Simulation summary

PBEsol predicts that RbKTl2Cu4Te4 (space group No. 12) has an average distance from the Cu site to its 3 nearest neighbors of 2.535 Å.
r²SCAN+D3(BJ) predicts that tetragonal YNbO4 (space group No. 88) (+1.5% axial strain along [001] at fixed cross-section) has a theoretical minimum direct band gap of 4.547 eV. Measurements on unstrained YNbO4 (monoclinic fergusonite, C2/c) find a band gap of 4.55 eV (powder, UV-vis diffuse reflectance).
r2SCAN gives kesterite Cu2ZnSnSe4 (+2% (001) biaxial strain) a frequency of the lowest Γ-point optical mode (negative values denote imaginary frequencies) of 60.58 cm⁻¹, an average lattice thermal conductivity at 300 K of 5.800 W m⁻¹ K⁻¹, an in-plane (⊥ c) lattice thermal conductivity at 300 K of 5.728 W m⁻¹ K⁻¹, a c-axis component of the lattice thermal conductivity tensor at 300 K of 5.943 W m⁻¹ K⁻¹ and an average lattice thermal conductivity of the isotopically pure crystal at 300 K of 5.849 W m⁻¹ K⁻¹. In experiments on Cu2ZnSnSe4 (I-4), the thermal conductivity is 3.75 W/(m K) (at slightly above 300 K, on a pressed powder). In experiments on unstrained Cu2ZnSnSe4 (I-4), the thermal conductivity is 3.2 W/(m K).
r2SCAN predicts that InGaBAlAs4 (space group No. 6) has a mean distance between the As site and its first-shell neighbors of 2.373 Å.